We ran r²SCAN on monoclinic Ni2Ho2Si (C2/c) and found that its cell volume per atom is 17.3 Å³/atom.
When tetragonal Ir2MnTa (P4/mmm) is calculated with r²SCAN, the cell volume per atom is 14.8 Å³/atom.
We ran DFT-LDA on hexagonal Ni2CaSi (P6_3/mmc) and found that its cell volume per atom is 15.8 Å³/atom. In the lab, it shows a volume of 17.16 Å³/atom (diffraction).
We ran HSE on Sr2CeO4 (Pbam) and found that its cell volume per atom is 16.2 Å³/atom.
When orthorhombic CaSi (Pnma) (no spin) is calculated with r²SCAN, the cell volume per atom is 23.6 Å³/atom. As measured, CaSi (Cmcm) has a volume of 24.22 Å³/atom (diffraction).
We ran r²SCAN on rhombohedral ordered ZnTe0.2Se0.8 (R3m) and found that its cell volume per atom is 23.9 Å³/atom.
We ran r2SCAN+rVV10 on orthorhombic Mg7Li2 (Immm) (no spin) and found that its cell volume per atom is 21.8 Å³/atom.
We ran r2SCAN+rVV10 on orthorhombic Bi2SeS2 (Pnma) and found that its cell volume per atom is 26.6 Å³/atom.
When tetragonal SnCdNa2S4 (I-4) is calculated with r2SCAN+rVV10, the cell volume per atom is 25.9 Å³/atom.
We ran r²SCAN on tetragonal Al4Ru5Mn (P4/mmm) and found that its cell volume per atom is 13.3 Å³/atom.
When MgPtIn (Pnma) is calculated with r²SCAN, the cell volume per atom is 19.3 Å³/atom.
When K4(CO3)2·3H2O (C2/c) is calculated with r²SCAN, the cell volume per atom is 11.8 Å³/atom.